Crystal & Space group & System & Theory & Calculated band gap [eV] & measured \\
\hline
InSe & - & sheet, -0.8% in-plane uniaxial strain perpendicular to the shortest lattice vector & HSE06@PBE & 2.1 & - \\
Ga$_{3}$InCd$_{2}$O$_{8}$ & R-3m, No. 166 & (0001) in-plane biaxial strain of +1.2% & HSE06@PBE & 2.8 & - \\
In2PAs & P3m1 & - & PBE0 & 1.2 & - \\
Nb3Au & Pm-3n & - & TPSS & 0.0 & band gap 0 eV (a metal, no gap) \\
Fe2P-type BaCl$_{2}$ & - & uniaxially strained by -2% along [0001] & PBE0@PBE & 6.5 & - \\
Zn3InAlO6 & R3m & - & r²SCAN & 1.9 & - \\
GeBi$_{2}$In$_{2}$S$_{7}$ & P-3m1, No. 164 & - & LAK & 0.8 & - \\
GaBNP & P3m1 & - & GW (G0W0@PBE) & 1.4 & - \\